Simulation summary

formula, symmetry, system, experimental value, theory, average volume per atom [Å³/atom]
platinum disulfide, P-3m1, biaxially strained by +2% in the (0001) plane, unstrained PtS2 (P-3m1): volume 18.26 Å³/atom (diffraction), PBE+D3(BJ), 17.4
FeNi2, Fmmm, -, -, SevenNet-0 (machine-learned potential), 10.7
Pd3Ni5Si8, Cm, uniaxially strained by +1.5% along [001], -, DFT (LDA), 12.7
Sr2RuNbO6, P4/mmm, -, -, DFT-PBE, 13.0